Computed values

According to r2SCAN+D4, a (100)-oriented surface of tetragonal RaZnPF (space group No. 129) (8.3 Å thick layer) has a theoretical E_gap of 1.42 eV. At the HISS level, trigonal MgCdZnSe₃ (space group No. 156) shows a theoretical E_gap of 2.45 eV. According to HSE06 hybrid DFT, a (101̄0)-oriented surface of hexagonal Sc₃RuGa₂Al₃ (space group No. 189) (11.4 Å thick layer) has a theoretical E_gap of 0.00 eV. According to HISS, a (101)-oriented surface of tetragonal CaY₂As₂ (space group No. 127) (10.5 Å thick layer) has a theoretical E_gap of 0.22 eV. According to r2SCAN+rVV10, a (100)-oriented surface of monoclinic cobalt phosphoselenide (space group No. 14) (16.6 Å thick layer) has a theoretical E_gap of 0.39 eV. At the HSE06 hybrid DFT level, a (101̄0)-oriented surface of rhombohedral Sc₃Rh₄Zn (space group No. 166) (6.4 Å thick layer) shows a theoretical E_gap of 0.00 eV. At the HSE06 hybrid DFT level, a (100)-oriented surface of tetragonal AlBN₂ (space group No. 115) (7.0 Å thick layer) shows a theoretical E_gap of 3.49 eV. At the r2SCAN meta-GGA level, monoclinic cadmium monosulfide (space group No. 8) shows a theoretical E_gap of 1.46 eV. As measured, CdS (P63mc) has a band gap of 2.42 eV.